Simulation summary

cubic perovskite SrZrO3 by LDA -> shear modulus (Hill average) 101.9 GPa, Young's modulus (Hill average) 256.5 GPa, elastic constant C11 376.8 GPa, elastic constant C12 77.03 GPa, elastic constant C44 78.38 GPa; vs measured: SrZrO3 (perovskite, Pnma): Young's modulus = 169.5 GPa (ceramic, pressureless sintered, nanoindentation)
HfPtS2Se2 (Imm2) by PBE -> shear modulus (Hill average) 19.17 GPa, Young's modulus (Hill average) 48.98 GPa, Poisson's ratio (Hill average) 0.277, longitudinal speed of sound in a polycrystal 2.953 km/s, transverse speed of sound in a polycrystal 1.639 km/s
rock-salt BN by MACE-MPA-0 (machine-learned potential) -> shear modulus (Hill average) 210.9 GPa, Young's modulus (Hill average) 519.8 GPa, elastic constant C11 346.5 GPa, elastic constant C12 312.0 GPa, elastic constant C44 622.6 GPa, Poisson's ratio (Hill average) 0.232; vs measured: BN (cubic (c-BN), F-43m): shear modulus = 405 GPa; BN (cubic, F-43m): Poisson's ratio = 0.12 (polycrystal, 298 K); BN (α, P63/mmc): Young's modulus = 33.73 GPa (ceramic, 298 K, hot-pressed, perpendicular to pressing direction)
VPtTe4 (#164) by PET-OMat-S (machine-learned potential) -> shear modulus (Hill average) 12.29 GPa, Young's modulus (Hill average) 33.00 GPa, elastic constant C11 78.81 GPa, elastic constant C12 46.65 GPa, elastic constant C13 29.59 GPa, elastic constant C33 26.34 GPa
Sr2MnFeO6 (#123) by PET-OMat-S (machine-learned potential) -> shear modulus (Hill average) 85.76 GPa, Young's modulus (Hill average) 209.0 GPa, elastic constant C11 234.3 GPa, elastic constant C12 68.75 GPa, elastic constant C13 71.14 GPa, elastic constant C33 222.8 GPa
Hf3NiSi4 (#6) by MACE-MPA-0 (machine-learned potential) -> shear modulus (Hill average) 57.61 GPa, Young's modulus (Hill average) 152.6 GPa
ordered Sn0.5Ge0.5Te (#6) by LDA (remark: doubtful) -> shear modulus (Hill average) 26.98 GPa, Young's modulus (Hill average) 65.87 GPa, Poisson's ratio (Hill average) 0.221, longitudinal speed of sound in a polycrystal 3.414 km/s, transverse speed of sound in a polycrystal 2.044 km/s, elastic Debye temperature 219.9 K
ordered In0.5GaAl0.5O3 (#146) by SevenNet-0 (machine-learned potential) -> shear modulus (Hill average) 75.95 GPa, Young's modulus (Hill average) 200.4 GPa, elastic constant C11 324.5 GPa, elastic constant C12 156.6 GPa, elastic constant C13 110.1 GPa, elastic constant C33 275.3 GPa
FeYAsS (#129) by SevenNet-l3i5 (machine-learned potential) (remark: doubtful: it relaxed to a cell whose proportions differ from the given one's by over 8%) -> shear modulus (Hill average) 28.94 GPa, Young's modulus (Hill average) 77.24 GPa, elastic constant C11 115.8 GPa, elastic constant C12 45.77 GPa, elastic constant C13 60.09 GPa, elastic constant C33 147.5 GPa
ordered ZnS0.4Se0.4Te0.2 (#119) by Stillinger-Weber (force field) -> shear modulus (Hill average) 30.50 GPa, Young's modulus (Hill average) 81.67 GPa, elastic constant C11 143.5 GPa, elastic constant C12 55.40 GPa, elastic constant C13 65.10 GPa, elastic constant C33 106.5 GPa
MgH4As2O8 (P-1) by SevenNet-0 (machine-learned potential) -> shear modulus (Hill average) 12.98 GPa, Young's modulus (Hill average) 32.95 GPa, Poisson's ratio (Hill average) 0.269, longitudinal speed of sound in a polycrystal 3.902 km/s, transverse speed of sound in a polycrystal 2.193 km/s, elastic Debye temperature 312.5 K
Na6SiTe (P-6m2) by PET-OMat-S (machine-learned potential) -> shear modulus (Hill average) 7.12 GPa, Young's modulus (Hill average) 18.67 GPa, elastic constant C11 28.81 GPa, elastic constant C12 17.92 GPa, elastic constant C13 5.56 GPa, elastic constant C33 33.36 GPa
wurtzite InAs (#186) by PBEsol (remark: doubtful) -> shear modulus (Hill average) 24.44 GPa, Young's modulus (Hill average) 64.10 GPa, elastic constant C11 90.99 GPa, elastic constant C12 46.19 GPa, elastic constant C13 31.32 GPa, elastic constant C33 110.7 GPa; vs measured: InAs (F-43m): shear modulus = 28 GPa, Young's modulus = 74 GPa
Pt2CoRuSi4 (#6) by PET-OMat-S (machine-learned potential) -> shear modulus (Hill average) 84.79 GPa, Young's modulus (Hill average) 220.9 GPa, Poisson's ratio (Hill average) 0.303, longitudinal speed of sound in a polycrystal 5.535 km/s, transverse speed of sound in a polycrystal 2.944 km/s, elastic Debye temperature 405.8 K
Cu6InBi (#25) by PET-OMat-S (machine-learned potential) -> shear modulus (Hill average) 33.18 GPa, Young's modulus (Hill average) 88.62 GPa, Poisson's ratio (Hill average) 0.335, longitudinal speed of sound in a polycrystal 3.742 km/s, transverse speed of sound in a polycrystal 1.863 km/s, elastic Debye temperature 250.6 K
ordered InP0.5Sb0.5 (#115) by MACE-MPA-0+D3(BJ) (machine-learned potential) -> shear modulus (Hill average) 18.45 GPa, Young's modulus (Hill average) 49.66 GPa, elastic constant C11 84.09 GPa, elastic constant C12 33.84 GPa, elastic constant C13 45.81 GPa, elastic constant C33 64.57 GPa
Ta3VO8 (#65) by PET-OMat-S (machine-learned potential) -> shear modulus (Hill average) 82.26 GPa, Young's modulus (Hill average) 214.5 GPa, Poisson's ratio (Hill average) 0.304, longitudinal speed of sound in a polycrystal 5.917 km/s, transverse speed of sound in a polycrystal 3.142 km/s, elastic Debye temperature 456.8 K
CoPdSi2 (#26) by PET-OMat-S (machine-learned potential) -> shear modulus (Hill average) 79.69 GPa, Young's modulus (Hill average) 206.2 GPa, Poisson's ratio (Hill average) 0.293, longitudinal speed of sound in a polycrystal 6.275 km/s, transverse speed of sound in a polycrystal 3.393 km/s, elastic Debye temperature 476.0 K
CoAuSi2 (Pmn21) by MACE-MPA-0 (machine-learned potential) -> shear modulus (Hill average) 44.71 GPa, Young's modulus (Hill average) 122.5 GPa, Poisson's ratio (Hill average) 0.370, longitudinal speed of sound in a polycrystal 4.852 km/s, transverse speed of sound in a polycrystal 2.203 km/s, elastic Debye temperature 306.4 K
RhAl7 (Pmmm) by MACE-MPA-0 (machine-learned potential) -> shear modulus (Hill average) 33.80 GPa, Young's modulus (Hill average) 91.24 GPa
TaSbO5 (Pmc21) by PET-OMat-S (machine-learned potential) -> shear modulus (Hill average) 71.18 GPa, Young's modulus (Hill average) 188.7 GPa, Poisson's ratio (Hill average) 0.326, longitudinal speed of sound in a polycrystal 6.549 km/s, transverse speed of sound in a polycrystal 3.330 km/s, elastic Debye temperature 459.4 K
Au3In2Sn (#12) by PET-OMat-S (machine-learned potential) -> shear modulus (Hill average) 8.78 GPa, Young's modulus (Hill average) 24.75 GPa, Poisson's ratio (Hill average) 0.410, longitudinal speed of sound in a polycrystal 2.241 km/s, transverse speed of sound in a polycrystal 0.876 km/s, elastic Debye temperature 104.4 K
simple cubic Sb by PET-MAD-S 1.6 (machine-learned potential) -> shear modulus (Hill average) 25.73 GPa, Young's modulus (Hill average) 66.38 GPa, elastic constant C11 127.5 GPa, elastic constant C12 15.19 GPa, elastic constant C44 14.33 GPa, Poisson's ratio (Hill average) 0.290; vs measured: Sb (R-3m): shear modulus = 21 GPa (polycrystal), Young's modulus = 77.9 GPa (298 K), Poisson's ratio = 0.33 (293 K)
WCrO6 (#191) by PET-OMat-S (machine-learned potential) -> shear modulus (Hill average) 78.21 GPa, Young's modulus (Hill average) 190.8 GPa, elastic constant C11 267.7 GPa, elastic constant C12 67.68 GPa, elastic constant C13 2.58 GPa, elastic constant C33 341.6 GPa
zinc-blende CdTe (#216) by PET-OMAD-S (machine-learned potential) -> shear modulus (Hill average) 13.68 GPa, Young's modulus (Hill average) 36.92 GPa, elastic constant C11 51.68 GPa, elastic constant C12 35.45 GPa, elastic constant C44 19.40 GPa, Poisson's ratio (Hill average) 0.349; vs measured: shear modulus = 14.2 GPa, Young's modulus = 37 GPa (zincblende), C11 = 53.3 GPa (cubic, single crystal, 300 K, ultrasonic or resonance frequency), C12 = 36.81 GPa (zincblende, 298 K), C44 = 19.9 GPa (cubic, single crystal), Poisson's ratio = 0.41 (zincblende)
2H-SiC (#186), wurtzite-type initial configuration by PBE -> shear modulus (Hill average) 183.0 GPa, Young's modulus (Hill average) 427.5 GPa, elastic constant C11 491.7 GPa, elastic constant C12 103.3 GPa, elastic constant C13 52.31 GPa; vs measured: SiC (phase not stated): shear modulus = 181 GPa (ceramic, 99.99% pure), Young's modulus = 410 GPa (dense ceramic)
hexagonal diamond Si (P63/mmc) by PET-OMAD-S (machine-learned potential) -> shear modulus (Hill average) 49.81 GPa, Young's modulus (Hill average) 125.1 GPa, energy relative to the Cmcm structure -88.33 meV/atom, Poisson's ratio (Hill average) 0.256, Vickers hardness (empirical estimate) 7.521 GPa, longitudinal speed of sound in a polycrystal 8.076 km/s; vs measured: Si (Fd-3m): shear modulus = 66.2 GPa, Young's modulus = 160 GPa (roughly), Poisson's ratio = 0.22 (polycrystal, polysilicon), longitudinal speed of sound = 9.04 km/s; Si (diamond, Fd-3m): Knoop hardness = 1150 kgf/mm² (300 K)
Li2HgI4 (#82) by PET-OMat-S+D3(BJ) (machine-learned potential) -> shear modulus (Hill average) 5.52 GPa, Young's modulus (Hill average) 14.78 GPa, elastic constant C11 19.30 GPa, elastic constant C12 13.99 GPa, elastic constant C13 12.78 GPa, elastic constant C33 18.72 GPa
In3PAsN (#6) by MACE-MPA-0 (machine-learned potential) -> shear modulus (Hill average) 26.78 GPa, Young's modulus (Hill average) 71.48 GPa, Poisson's ratio (Hill average) 0.334, Vickers hardness (empirical estimate) 4.044 GPa, longitudinal speed of sound in a polycrystal 4.415 km/s, transverse speed of sound in a polycrystal 2.202 km/s
ordered Si0.5Ge0.5 (#194) by PET-OMat-S (machine-learned potential) -> shear modulus (Hill average) 14.36 GPa, Young's modulus (Hill average) 39.84 GPa, energy relative to the Imm2 structure 374.1 meV/atom
PtP2 (#205), at the lattice parameters of PtAs2 by PET-OMAD-S (machine-learned potential) -> shear modulus (Hill average) 83.76 GPa, Young's modulus (Hill average) 189.0 GPa, elastic constant C11 219.4 GPa, elastic constant C12 17.33 GPa, elastic constant C44 73.88 GPa, Poisson's ratio (Hill average) 0.128
antiperovskite Sc3BIn by MACE-MPA-0 (machine-learned potential) -> shear modulus (Hill average) 50.92 GPa, Young's modulus (Hill average) 122.5 GPa, elastic constant C11 151.4 GPa, elastic constant C12 27.55 GPa, elastic constant C44 44.68 GPa, Poisson's ratio (Hill average) 0.203